DFT results

Crystal	Symmetry	Case	Theory	Remark	Result	measured
monoclinic zinc germanium dinitride	P2$_1$/c	(010)-oriented surface, thickness t = 12.7 Å	HSE06@PBE	-	E$_{vac}$ − E$_{VBM}$ 6.83 eV	-
ordered PtSe$_{0.25}$S$_{1.75}$	-	sheet	DFT-PBEsol	-	theoretical band gap 1.66 eV	-
tetragonal Fe$_4$CoPt$_5$	P4/mmm	(110)-oriented surface, thickness t = 7.6 Å	DFT-PBEsol	-	surface energy γ 2.57 J/m²	-
cubic AuBe	P2$_1$3	(001)-oriented surface, thickness t = 4.7 Å	PBEsol+D3(BJ)	-	theoretical band gap 0.00 eV	bulk AuBe (P213): band gap = 0 eV (a metal, no gap)
rhombohedral ordered Mg$_{0.2}$Cd$_{0.6}$Zn$_{0.2}$Te	R3m	(11$\bar{2}$0)-oriented surface, thickness t = 9.0 Å	DFT-PBEsol	-	surface energy γ 0.28 J/m²	-
rhombohedral RhCo	R$\bar{3}$m	(11$\bar{2}$0)-oriented surface, thickness t = 5.2 Å	DFT-PBEsol	-	average DOS within approximately ±0.2 eV of the Fermi level 1.438 states/eV per atom; near-E$_F$ spin polarization -24.81 %; largest local magnetic moment (spin contribution) 1.981 μ_B	-
rhombohedral ordered Si$_{0.5}$Ge$_{0.25}$Sn$_{0.25}$	R3m	(11$\bar{2}$0)-oriented surface, H-terminated 6.2 Å slab	PET-OMat-S (machine-learned potential)	-	excess energy per unit surface area vs. the bulk and free H$_2$ molecules 0.064 J/m²	-
monoclinic BiSbSe$_2$Te	P2/m	sheet, thickness of 2 layers	PBE+D3(BJ)	-	hole effective mass m$_h$* harmonically averaged over directions 0.325 mₑ	-
monoclinic ordered Hf$_{0.5}$Ti$_{0.5}$VO$_4$	Pm	-	LDA+U	-	magnetization M 0.17 μB/atom	-
rhombohedral tetraaluminium tricarbide	R$\bar{3}$m	neutral C vacancy (6-fold site), (0001) biaxial strain ε = -1.5%, 28-atom cell, C-rich limit	DFT-PBEsol	-	formation energy E$_f$ 2.66 eV	-
trigonal Cd$_3$Se$_2$Te	P3m1	(11$\bar{2}$0)-oriented surface, thickness t = 4.4 Å	PET-OMat-S (machine-learned potential)	-	surface energy γ 0.18 J/m²	-
SnPb$_3$S$_2$Se$_2$	-	sheet	DFT (LDA)	doubtful	E$_{vac}$ − E$_{VBM}$ 4.78 eV	-